Simulation summary

Q: What does rev-vdW-DF2 give for bismuthinite (Bi2S3) (space group Pnma)?
A: The V/N is 27.0 Å³/atom.
Measurements on Bi2S3 (Pnma) find a volume of 25.35 Å³/atom (diffraction).